When GeO2 (P3121) is measured, the band gap is 6.6 eV (hexagonal, quartz type).
Task: estimate the r2SCANh result for alpha-quartz GeO2 (space group P3121).
Answer: theoretical VBM–CBM gap 5.3 eV

Q: What does HSE06+D3 give for HoAu3(NO2)4(NO3)16 (space group P-1) (remark: 4f levels left out)?
A: The theoretical Eg^SOC is 3.48 eV.

Task: estimate the r²SCAN result for interstitial S in ScHf3N4 (space group Pm-3m).
Answer: S-induced change in net cell magnetic moment (one atom added) 0.00 μB

Q: What does HSE give for SrCd11Zn4Se16 (space group I-42m)?
A: The theoretical VBM–CBM gap is 1.8 eV.

Q: What does r²SCAN give for Zr5Rh2In4 (space group Pbam)?
A: The bulk modulus B0 is 119 GPa.

Task: estimate the r²SCAN result for MgCdSi2P4 (space group I-4).
Answer: cell volume per atom 21 Å^3/atom

Task: estimate the r²SCAN result for ZrSnO3 (space group R-3).
Answer: magnetic moment 0.0 μB per atom

Task: estimate the r²SCAN result for Ca2ZrO4 (space group Pbam).
Answer: calculated density 4.22 g/cm3, energy relative to the most stable decomposition products -7 meV atom⁻¹ and cohesive energy (E_coh) 6.53 eV atom⁻¹

Experimentally, Ag2BiO3 (Pnn2) has a band gap of 1.25 eV (orthorhombic Pnn2, ceramic, spectroscopic ellipsometry).
Task: estimate the an optimally tuned hybrid with spin-orbit coupling result for Ag2BiO3 (space group Pnn2).
Answer: theoretical VBM–CBM gap 1.5 eV

Task: estimate the r²SCAN result for the (111) surface of ZrMoN2 (space group Pnma).
Answer: surface energy per unit area 2.1 J/m²

Q: What does r2SCAN, from the Fermi surface give for Lu2Ir3Al (space group P63/mmc)?
A: The average unscreened plasma frequency is 2.88 eV.

Task: estimate the r²SCAN result for NbW4Si10 (space group I4/mmm).
Answer: shear modulus of elasticity 191 GPa and Young modulus 445 GPa

Q: What does r²SCAN give for Sc4AsS2 (space group Cmcm)?
A: The cell volume per atom is 19 Å^3/atom.

Task: estimate the r²SCAN result for a (011)-oriented surface of Sr2CdAs2 (space group Cmc21).
Answer: surface energy per unit area 0.7 J/m²

Q: What does a hydrogen-like model (on r2SCAN's band mass) give for interstitial K in Sr3Ga2O6 (space group I4/mmm) (remark: a hydrogen-like estimate)?
A: The position of the defect's donor level below E_CBM is 0.02 eV and the deepest defect level measured from the nearest band edge is 0.02 eV.

Q: What does GGA-PBEsol give for the (10-14) surface of SrCu4As2 (space group R-3m)?
A: The work function φ is 3.9 eV.

Task: estimate the r²SCAN result for NiIr3O6 (space group P2/m).
Answer: elongation of the Wulff shape 1.18, particle flatness (Wulff model) 1.13, weighted surface energy γ̄ (Wulff shape) 1.485 J/m² and formation energy E_f of 5 nm NPs -0.661 eV atom⁻¹

Task: estimate the r²SCAN result for the (211) surface of Nb4GaB (space group P4/mcc).
Answer: work function φ 4.3 eV

Q: What does r²SCAN give for Nb6GaSn (space group Pm-3)?
A: The ΔHf is -0.2 eV atom⁻¹.

Task: estimate the r²SCAN result for a (10-12)-oriented surface of YMg2Si2 (space group P-3m1).
Answer: surface energy per unit area 0.8 J/m²

Experimentally, YScO3 (phase not stated) has a band gap of 5.8 eV (film, co-sputtered on Ge).
Task: estimate the r²SCAN result for orthorhombic perovskite YScO3.
Answer: theoretical VBM–CBM gap 5.1 eV

Q: What does HSE06, on the structure from r2SCAN, of the electrons alone, at long wavelengths give for Bi2Si2O7 (space group C2/m)?
A: The n_HSE06 is 1.953 and the Δn (HSE06) is 0.139.

Q: What does r²SCAN give for chalcopyrite CuBSe2 (space group I-42d)?
A: The area fraction of {001} facets in the Wulff shape is 0.0 %.

Task: estimate the r²SCAN result for AgGa2AsSe2 (space group I-4m2).
Answer: calculated density 5.49 g/cm3, energy relative to the most stable decomposition products 23 meV atom⁻¹ and cohesive energy (E_coh) 3.23 eV atom⁻¹